1. Sc3CuO6 in P-1, (010)-plane biaxial strain: +1.5%: LDA mean atomic volume 10.6 A^3/atom
2. HgAl4Sb4S in R3m: PET-OMat-S (machine-learned potential) bulk elastic modulus 47 GPa
3. La2SnSe in P4/mmm: PBEsol elastic modulus C13 15.09 GPa, elastic modulus C33 154.5 GPa, elastic modulus C44 20.64 GPa, Poisson's ratio (Hill) 0.277, polycrystalline longitudinal sound velocity 3.983 km/s, polycrystalline shear wave velocity 2.214 km/s
4. Lu2Ni2Ga in Immm: HISS DOS near E_F (about ±0.2 eV) 0.355 states/eV per atom
5. Sr6AsN in C2/m: HISS theoretical energy gap 0.00 eV
6. AgGa3As2Te2 in P-4m2: r2SCAN shear modulus (VRH average) 26.70 GPa, isotropic Young's modulus in the Voigt–Reuss–Hill (VRH) scheme 69.39 GPa, elastic modulus C11 104.7 GPa, elastic modulus C12 23.41 GPa, elastic modulus C13 43.81 GPa
7. Ti2VMoN4 in P-6m2: PET-OMAD-S (machine-learned potential) shear modulus (VRH average) 192.8 GPa, isotropic Young's modulus in the Voigt–Reuss–Hill (VRH) scheme 474.8 GPa, elastic modulus C11 525.8 GPa, elastic modulus C12 131.5 GPa, elastic modulus C13 178.5 GPa, elastic modulus C33 647.1 GPa
8. Ta3NbW2Cu2 in Pmm2: OFR2 (remark: doubtful: it includes the strain energy of another functional's geometry) formation energy per atom 0.04 eV/atom
9. B4Se4ClF3 in Amm2: RS-DDH theoretical energy gap 4.08 eV
10. ordered Mg0.2Cd0.8Se0.6S0.4 in C2: PBEsol+D3(BJ) (remark: doubtful: it includes the strain energy of another functional's geometry) energy relative to the composition-weighted average of MgCd4S5 and MgCd4Se5 in their I-4 forms -0.216 meV/atom
11. CaZrPbO5 in P-1, uniaxially strained by +2.4% along [100]: r2SCAN mean atomic volume 14.3 A^3/atom
12. Pd6AgAu3In2 in Cm: MS-PBEl mean atomic volume 16.2 A^3/atom
13. Ru4TiO8 in C2/m: rev-vdW-DF2 (remark: doubtful: it includes the strain energy of another functional's geometry) formation energy per atom -1.30 eV/atom
14. LaRu2GeP in I4mm, (001) in-plane biaxial strain of +2%, no out-of-plane cell relaxation: r²SCAN+D3(BJ)-ATM theoretical energy gap 0.00 eV
15. orthorhombic CuGeO3 in Pmma: r²SCAN+D3(BJ) (remark: not the ground state; without LO-TO splitting) ω_max(Γ) 866 cm^-1; vs measured: highest zone-centre phonon = 879 cm⁻¹ (Raman scattering)
16. SiSTe in R-3m, (0001)-plane biaxial strain: -0.75%: HSE06+D3(BJ) minimum optical phonon frequency ω_min at the Γ point (imaginary modes negative) 30.31 cm^-1